C4H6Ag2F6O7S2 (P-1): theory against experiment

### Volume
| source | value | notes |
|---|---|---|
| r2SCAN+rVV10 | 11.11 Å³/atom | calculated |
| measured | 11.77 Å³/atom | 173 K, diffraction |